First-principles data

compound	symmetry	system	theory	remark	maximum zone-center phonon frequency (no LO-TO splitting) [1/cm]	experiment
Ru2Ni	C2/c	-	PBEsol	without LO-TO splitting	276	-
wurtzite gallium mononitride	P6_3mc	+4.5% shear strain between [0001] and [1-100]	r2SCAN	without LO-TO splitting	696	unstrained GaN (P63mc): highest zone-centre phonon 692 cm⁻¹ (300 K, inelastic x-ray scattering)
GeSi2	P2/m	-	r2SCAN	without LO-TO splitting	498	-
Ga2AsSb	P-4m2	+2.25% biaxial strain in the (001) plane	PBEsol	without LO-TO splitting	240	-
magnesium boronitride	P6_3/mmc	-	PBEsol	without LO-TO splitting	1811	-
SnMo2S5Se	Cm	-3% biaxial strain in the (001) plane	r2SCAN+rVV10	without LO-TO splitting	464	-
La2Ga2AlAs5	I-4m2	-	PET-OMAD-S (machine-learned potential)	without LO-TO splitting	332	-
Sc2GeSe4	R-3m	-	HSE06+D3(BJ)	without LO-TO splitting	316	-
TiCuCoAl	F-43m	on the lattice of TiIrCoAl	r2SCAN	without LO-TO splitting	298	-
Ga2SiTe	I-42d	+2% uniaxial strain along [001], other dimensions held	PBEsol	without LO-TO splitting	394	-
Zn2Si	Fm-3m	+2% biaxial strain in the (001) plane	HSE12s	without LO-TO splitting	220	-
InGa3P3Sb	P3m1	at 1 GPa	PET-OMat-S (machine-learned potential)	without LO-TO splitting	356	-